First-principles data

Q: What does HSE06 give for NaLiS (space group No. 129)?
A: The atomic volume is 17 Å³/atom.

Q: What does PBEsol give for HfTi₃Mo₂Pt₂ (space group No. 107) (under biaxial strain of +2.4% in the (110) plane, other dimensions fixed)?
A: The lowest optical-branch frequency at the BZ center (negative for an imaginary mode) is 60.35 1/cm.

Q: What does BLYP give for zincblende boron phosphide (space group No. 216) (-3% equibiaxial strain in (110))?
A: The strain-induced change in total energy is 29.04 meV/atom and the mean biaxial stress (tension positive) is -13.32 GPa.

Task: estimate the PBEsol result for Mn₃Si₄ (space group No. 139).
Answer: atomic volume 11 Å³/atom

Task: estimate the r2SCAN-L result for CdTa₃B₈ (space group No. 191) (remark: doubtful: it relaxed to a cell whose proportions differ from the given one's by over 8%).
Answer: calculated band gap 0.0 eV

Task: estimate the PBEsol result for YNiGe2 (space group Amm2).
Answer: atomic volume 20 Å³/atom

Q: What does OFR2 give for Hf₂CdN (space group No. 63)?
A: The D(E) averaged from about 0.2 eV below to about 0.2 eV above EF is 0.413 states/eV per atom.

Task: estimate the DD-RSH-CAM result for orthorhombic silicon disulfide.
Answer: calculated band gap 5.0 eV

Q: What does r2SCAN give for Ca₂GeAl (space group No. 63)?
A: The λe-ph is 0.599 and the 300 K electron mean free path is 4.210 nm.

Q: What does PBEsol give for PtPd₂In (space group No. 123)?
A: The bulk modulus is 191 GPa.

Task: estimate the LDA result for RuRh₄Ga₅ (space group No. 123).
Answer: formation energy -0.7 eV atom⁻¹

As measured, unstrained Mg2TiO4 (alloy, Fd-3m) has a highest zone-centre phonon of 728 cm⁻¹ (Raman spectroscopy).
Task: estimate the PBEsol result for Mg₂TiO₄ (magnesium orthotitanate) (space group No. 164) ([11̄00]–[0001] shear strain: +3%) (remark: without LO-TO splitting).
Answer: highest Γ-point phonon frequency 758 1/cm

Task: estimate the MACE-MPA-0 (machine-learned potential) result for V₃Si₂Ge₄ (space group No. 5).
Answer: atomic volume 14 Å³/atom

Q: What does PET-OMat-S (machine-learned potential) give for CoPtSi₄ (space group No. 166)?
A: The formation energy is -0.5 eV atom⁻¹.

Task: estimate the HSE06 result for Sc₂Zr₂Cu (space group No. 139) (with the lattice vectors of Sc₂Zr₂Ag).
Answer: D(E) averaged from about 0.2 eV below to about 0.2 eV above EF 1.213 states/eV per atom

Q: What does HSE06 give for AgCu₂AsSe₄ (space group No. 31)?
A: The calculated minimum direct band gap is 0.395 eV.